Compound  Symmetry  System  measured  Functional  Volume per atom [Å³/atom]
Pb4Fe3O8Cl  P4/mmm  at 3 GPa  Pb4Fe3O8Cl (P4mm) at ambient pressure: volume 14.70 Å³/atom (diffraction)  GGA-PBEsol  13.6
orthorhombic Mg₃STe₂  Imm2, #44  -  -  r2SCAN meta-GGA  29.5